Computed values

DFT (r2SCAN) gives RuCo2NiSi8 [C2/m] (+2% biaxial strain in the (100) plane) a unit-cell parameter a of 12.56 angstrom, a b-axis length of 3.863 angstrom, a lattice constant c of 6.771 angstrom, a ρ of 5.161 g/cc, an average distance from each atom to its closest neighbor of 2.321 angstrom and a shortest Co–neighbor distance in the first coordination shell of 2.283 angstrom. B3LYP gives Y2Sc2AlIn3N8 [P2] (-1.5% uniaxial strain along [001]) a calculated energy gap of 2.5 eV. DFT-PBE gives Ba₂CuO₂Te [P4/mmm, tetragonal] a N(E) within ~0.2 eV of EF of 0.402 states/eV per atom. Experiment gives unstrained Al2O3 (α (corundum), R-3c) a band gap of 9.0 eV (approximate value). DFT (r2SCAN) gives Al2O3 [R3m] (+1.5% uniaxial strain along [11-20]) a calculated direct band gap of 4.727 eV. rVV10 predicts that Sr₂SnGeF₈ [P4mm, tetragonal] has a directional harmonic mean hole mass ⟨1/mh*⟩⁻¹ of 5.340 mₑ. LDA+U predicts that Bi2FeAlO6 [R-3] (+2% biaxial strain in the (0001) plane, other dimensions held) has a CBM effective mass of 0.89 mₑ. PET-OMat-S (machine-learned potential) predicts that SrAl₃Ga [Cmmm, orthorhombic] has a bulk modulus of 53 GPa. In the lab, ScN (Fm-3m) shows a static permittivity of 29.5 (film, spectroscopic ellipsometry). DFT-PBE predicts that ScN [F4̄3m, cubic] (in the unit cell of InN) has a static dielectric constant of 15. DFT-PBEsol predicts that CdMnS2 [Cm] (on the lattice of CdZnS2) has a highest spin moment of any atom of 3.997 μB. MACE-MPA-0 (machine-learned potential) predicts that HfNbTi₂O₈ [Pmmm, orthorhombic] has a VRH shear modulus G of 82.68 GPa and a Young's modulus E in the Hill approximation of 218.4 GPa. PET-OMat-S (machine-learned potential) predicts that NaLiNb₂O₆ [R3, rhombohedral] (+3% [0001]/[112̄0] shear strain) has a strain energy of 0.694 meV per atom and a shear stress of 0.590 GPa. Experimentally, unstrained GaAs (F-43m) has a highest zone-centre phonon of 269 cm⁻¹ (far-infrared ellipsometry). DFT-PBE predicts that ZB GaAs ((001) in-plane biaxial strain of -3%, no out-of-plane cell relaxation) (remark: without LO-TO splitting) has an ω_max(Γ) of 278 cm-1. DFT-PBEsol predicts that SnSi3O8 [P3] has an average volume per atom of 18 Å3/atom. When Cs2LiYCl6 (Fm-3m) is measured, the volume is 28.82 Å³/atom (diffraction). PET-OMAD-S+D3(BJ) (machine-learned potential) gives elpasolite Cs2LiYCl6 [Fm-3m] an average volume per atom of 26 Å3/atom. DFT (r2SCAN) predicts that Nb₂W₃C₂N₃ [P6̄m2, hexagonal] (under biaxial strain of +1% in the (0001) plane) has a N(E) within ~0.2 eV of EF of 0.235 states/eV per atom, a strain energy of 5.226 meV per atom and a direction-averaged in-plane stress σip (positive for tension) of 7.781 GPa. rev-vdW-DF2 gives HfPdS₄ [P2/m, monoclinic] an average volume per atom of 20 Å3/atom.